First-principles data

MnCu3O4 [No. 69] by rMS-RPBEl (remark: doubtful: it includes the strain energy of another functional's geometry) → E_f -0.7 eV/atom
Cs2Cd2SnTe4 [No. 12] by SevenNet-l3i5 (machine-learned potential) → E_f -0.7 eV/atom
Sn2S3Te [No. 12] by PET-OMat-S (machine-learned potential) (remark: doubtful: it includes the strain energy of another functional's geometry) → E_f -0.3 eV/atom
NbW2MoS8 [No. 6] by r2SCAN (remark: doubtful: it includes the strain energy of another functional's geometry) → E_f -1.0 eV/atom
Zn2SSe [No. 122] by r2SCAN (remark: doubtful: it includes the strain energy of another functional's geometry) → E_f -0.9 eV/atom
Sc2ZrNiCu2AlGa2 [No. 38] by PET-OMat-S (machine-learned potential) → E_f -0.5 eV/atom
MnNi4Si4Ge2 [No. 5] by HSE06 (remark: doubtful: it includes the strain energy of another functional's geometry) → E_f -0.2 eV/atom
Hf2TiSnTe6S2 [No. 10] by SOGGA (remark: doubtful: it includes the strain energy of another functional's geometry) → E_f -0.7 eV/atom
ScInTe3 [No. 36], nanosheet, 1L by HSE06 (remark: doubtful: it includes the strain energy of another functional's geometry) → E_f -0.9 eV/atom
TaTe4 [No. 124] by r2SCAN → E_f -0.3 eV/atom
GeSbF5 [No. 1] by LDA (remark: doubtful: it includes the strain energy of another functional's geometry) → E_f -2.4 eV/atom
double perovskite La2CoPtO6 by HSE06 (remark: doubtful: it includes the strain energy of another functional's geometry) → E_f -2.3 eV/atom
Sr3CaSn2O8 [No. 38] by HSE06 → E_f -2.5 eV/atom
K3RbCl8F4 [No. 139] by HSE06 → E_f -1.4 eV/atom
BaCuCrTe3 [No. 11] by MS1 (remark: doubtful: it includes the strain energy of another functional's geometry) → E_f -0.8 eV/atom
TaNb2Mo3Co15Pt3 [No. 1] by PBEsol → E_f -0.2 eV/atom
Na2CrO4 [No. 121] by r2SCAN → E_f -2.0 eV/atom; vs experiment: Na2CrO4 (Cmcm): formation enthalpy -1342 kJ/mol (298 K, Barin's thermochemical tables)
TlAuI6 [No. 12] by r2SCAN+SOC (remark: doubtful: it includes the strain energy of another functional's geometry) → E_f -0.4 eV/atom
Ti3InO [No. 63] by SCAN+rVV10 (remark: doubtful: it includes the strain energy of another functional's geometry) → E_f -1.4 eV/atom
Sr6ZrO8 [Fm-3m] by vdW-DF2 → E_f -3.3 eV/atom
SrY3Pd4 [No. 8] by PET-MAD-S 1.6 (machine-learned potential) → E_f -0.8 eV/atom
FeOsIn6 [No. 31] by TM (remark: doubtful: it includes the strain energy of another functional's geometry) → E_f 0.0 eV/atom
InGa2S2Se [No. 8] by r2SCAN-L (remark: doubtful: it includes the strain energy of another functional's geometry) → E_f -0.6 eV/atom
In2SnBr2I2 [No. 12] by rMS-RPBEl (remark: doubtful: it includes the strain energy of another functional's geometry) → E_f -0.5 eV/atom
MoNbSe4 [No. 51] by BEEF-vdW → E_f -0.7 eV/atom
HfTiNiSi2 [No. 26] by MACE-MPA-0 (machine-learned potential) → E_f -0.8 eV/atom
Pt3Cu4 [No. 146] by r2SCAN → E_f -0.1 eV/atom
YZn2Ga2 [No. 139] by SevenNet-0 (machine-learned potential) → E_f -0.4 eV/atom
ZnSe [No. 160] by mBEEF (remark: doubtful: it includes the strain energy of another functional's geometry) → E_f -0.7 eV/atom; vs experiment: ZnSe (stilleite, F-43m): formation enthalpy -39.1 kcal/mol (298 K)
Pt5In3 [No. 55] by LDA (remark: doubtful: it includes the strain energy of another functional's geometry) → E_f -0.4 eV/atom
Ba3SrPd4Te4 [C2] by r2SCAN → E_f -1.3 eV/atom
Hf6Sn2Ge [No. 189] by PBEsol → E_f -0.5 eV/atom